DFT results

According to PET-OMat-S (machine-learned potential), the (101) surface of Zr4CoPt (P4/mcc) (6.2 Å film) has a surface energy per unit area of 1.64 J m-2.
At the PBEsol+DMFT level, a neutral Mn monovacancy (VMn) (11-fold site) in hexagonal CaMn6As4 (P-6m2) (33 atoms/cell) (remark: not the ground state) shows a largest screened d-shell local moment in the paramagnetic phase of 3.499 Bohr magnetons and a largest unscreened (instantaneous) d-shell local moment of 3.663 Bohr magnetons.
According to optB88-vdW, the (1 0 0) tetragonal BaRhPdSb2 surface (P4/nmm) (9.4 Å slab) has a work function φ of 3.61 eV.
According to PET-OMat-S (machine-learned potential), a neutral Sc monovacancy (VSc) in tetragonal LaScGa2 (P4/mmm) (32-site supercell, all Δμ = 0 relative to the elemental phases) has an energy of formation of 1.63 eV.
Measurements on YMn6Ge6 (P6/mmm) find a = 5.233, c = 8.153 Å. At the r²SCAN level, hexagonal YMn6Ge6 (P6/mmm) shows a unit cell dimension a of 5.164 Å and a lattice constant c of 8.185 Å.
At the r2SCAN+SOC level, a neutral Rh vacancy (site 2 of 2) in BaRh2Si9 (P-1) (48-atom cell) shows a calculated electronic gap between occupied and empty levels of 0.000 eV.
At the PBEsol level, a K-for-Nb substitution (KNb) (8-fold site) in hexagonal Nb5Si3 (1 of 20 replaced) shows a density of states within about 0.4 eV of the Fermi energy of 0.711 states/eV per atom.
According to HSE06, tetragonal Fe6Pt3PdNi2 (P4/mmm) has a density of states within about 0.4 eV of the Fermi energy of 0.459 states/eV per atom, a spin polarisation near the Fermi level of -54.07 % and a maximum local spin moment of 3.391 Bohr magnetons.
At the r2SCAN+D3(BJ) level, the neutral H self-interstitial (H_{i}) in tetragonal LiYB4H16 (P-42m) (44 atoms/cell) shows a total spin magnetic moment of the cell of 1 Bohr magnetons and a maximum local spin moment of 0.354 Bohr magnetons.
According to HSE12s, tetragonal Sc6CuAuAl4 (I4/mmm) has a Debye temperature Θ_D from the average sound velocity of 406.1 K.
According to r²SCAN, a neutral C monovacancy (VC) (site 1 of 7) in rhombohedral Hf4Zr3C7 (R3m) (42 atoms/cell) has a density of states within about 0.4 eV of the Fermi energy of 0.135 states/eV per atom.
At the PBEsol level, the (1 1 0) tetragonal CsRbBr2F2 surface (I4mm) (11.8 Å slab) shows a conduction band minimum below the vacuum level of 3.11 eV.
According to PBEsol, the (11-20) surface of ZnIn4P4S (R3m) (6.2 Å film) has a conduction band minimum below the vacuum level of 4.64 eV.
At the r2SCAN+D3(BJ)-ATM level, an As-for-O substitution (AsO) (5-fold site) in hexagonal BaAl2O4 (P6322) (1 of 24 replaced) shows a substitutional energy of 7.45 eV.
According to r2SCAN+SOC, the (1 1 0) monoclinic Ta2WMo6 surface (C2/m) (8.4 Å slab) has a density of states within about 0.2 eV of the Fermi energy of 0.776 states/eV per atom.
At the PBEsol level, a film with its surfaces parallel to the (110) planes of CaHg (around 10 angstroms thick, outermost mercury swapped out for magnesium) shows a work function φ of 3.29 eV.
At the PET-OMat-S+D3(BJ) (machine-learned potential) level, monoclinic Sb6SeTe8 (C2/m) shows a volume of 31.2 Å³ per atom.
According to SCAN, triclinic AlPTe2Se2 (P1) (remark: doubtful) has a harmonic mean of the directional hole effective masses of 0.721 m0.
According to SevenNet-0 (machine-learned potential), the (1 0 0) monoclinic La2Cu2O5 surface (C2/m) (12.2 Å slab) has a surface energy per unit area of 0.47 J m-2.
According to PET-MAD-S 1.6 (machine-learned potential), Hf4Zn (Fmmm) has a volume of 20.7 Å³ per atom.
At the vdW-DF-cx level, a Hf-for-Lu substitution (HfLu) in monoclinic Lu2Si2O7 (C2/m) (1 of 6 replaced) shows a total spin magnetic moment of the cell of 0.934 Bohr magnetons.
At the PBEsol level, a film with its surfaces parallel to the (10-10) planes of Hf2AlB6 (~9 Å slab cut parallel to {11-20} of the hexagonal parent structure, with Zr occupying the outermost Hf sites) shows an average nearest-neighbor distance ⟨d_NN⟩ of 1.956 Å, an out-of-plane distance between the outermost atoms of 7.872 Å and a shortest interatomic distance between a substituted site and the remainder of the film of 2.501 Å.
According to r²SCAN, monoclinic In2GaPAs2 (Pm) has a unit cell dimension a of 7.218 Å, a lattice constant b of 4.167 Å and a lattice constant c of 10.23 Å.
According to HISS, a sheet of Li2ReBr6 (P-31m) (2 layers) (remark: not the ground state) has an ionization potential (IP) of 7.92 eV.